Compound  Space group  Case  Functional  Computed lowest direct bandgap [eV]  expt.
A-type Y2O3  P-3m1  (10-11) face, slab thickness = 22.1 Å  r²SCAN  0.845  bulk Y2O3 (bixbyite, Ia-3): band gap = 5.5 eV
MgAg2GeS4  I-4  -  GGA-PBEsol  1.119  -
In3NP2  Imm2  (1 0 0) face, slab thickness = 7.9 Å  GGA-PBEsol  1.045  -
Sr2CdO3  Immm  -  r²SCAN  2.708  -
RbTlO  C2/m  (0 1 0) face, slab thickness = 11.0 Å  HSE  1.943  -
LaSbO4  I4_1/a  (0 0 1) face, slab thickness = 8.7 Å  HSE  4.657  -
Cs2GeSeTe  P2_1/m  (0 1 0) face, slab thickness = 6.6 Å  HSE  2.300  -
MgCu2Se2  R-3m  (11-20) surface, 11.7 Å film  HSE  1.581  -